Calculated properties

When In5AlP2As4 in Pm, #6 ((001) plane strained biaxially by -2.4%) is calculated with DFT (PBE), the V/N is 26.5 Å3/atom.
We ran MACE-MPA-0+D3(BJ) (machine-learned potential) on AlBiO3 in R-3, #148 ((0001) plane strained biaxially by +1.2%) (remark: without LO-TO splitting) and found that its highest optical phonon frequency at Γ is 658 1/cm.
We ran rev-vdW-DF2 on a sheet of CdPb3O4 and found that its ionization potential (IP) is 4.21 eV.
When Zn2Si2S3Te3 in C2/m is calculated with DFT (PBE), the lattice parameter along the a axis is 19.37 Å, the lattice constant b is 3.735 Å, the c is 6.639 Å, the crystal density is 4.848 g/cm³, the average distance from each atom to its closest neighbor is 2.442 Å and the β angle of the conventional unit cell is 108.2 °.
In the lab, NaTaO3 (Pnma) shows a volume of 12.54 Å³/atom (diffraction). We ran DFT-LDA on NaTaO3 in Amm2, #38 and found that its V/N is 12.0 Å3/atom.
We ran PBE0@PBE on a sheet of BiSbSeTe2 (remark: doubtful) and found that its electron affinity is 4.02 eV.
We ran HSE06@PBE on InGaAl2N4 in P3m1 and found that its calculated band gap is 2.28 eV.
When CuAlSSe in R3m, #160 (-2.25% biaxial (11-20) strain at constant perpendicular cell length) is calculated with DFT (PBE) (remark: without LO-TO splitting), the highest optical phonon frequency at Γ is 519 1/cm.
We ran HSE06 hybrid DFT on PbZnSe2 in P3m1, #156 and found that its calculated band gap is 0.00 eV.
We ran DFT (PBE) on Ti2PbSnO6 in Pmm2 and found that its average DOS within approximately ±0.2 eV of the Fermi level is 0.328 states/eV per atom, its spin polarisation in the vicinity of the Fermi level is 0.87 % and its highest spin moment of any atom is 0.360 μB.
We ran SevenNet-l3i5+D3(BJ) (machine-learned potential) on Mg2SnTiO6 in Pmm2, #25 (remark: without LO-TO splitting) and found that its highest optical phonon frequency at Γ is 814 1/cm.
When zinc-blende SiGe in F-43m, #216 is calculated with HSE06 hybrid DFT, the calculated min. direct gap is 2.651 eV.
When GaAlP2 in P3m1, #156 ((11-20) plane strained biaxially by -1.2%) is calculated with DFT (PBE) (remark: doubtful), the average electron effective mass is 0.30 m0.
We ran DFT (PBEsol) on HfZrV2O8 in Pm, #6 and found that its calculated band gap is 0.00 eV.
In experiments on unstrained KBr (rock-salt, Fm-3m), the band gap is 7.5 eV (approximate). When KBr in Fm-3m, #225 (with the lattice vectors of KCl) is calculated with DFT (PBEsol), the calculated band gap is 4.73 eV.
When Co2Ni2Cu in R-3m, #166 ((0001) plane strained biaxially by -1.5%) is calculated with PET-OMat-S (machine-learned potential), the strain energy per atom is 6.721 meV atom⁻¹ and the average of the two in-plane principal stresses (tension taken as positive) is -6.767 GPa.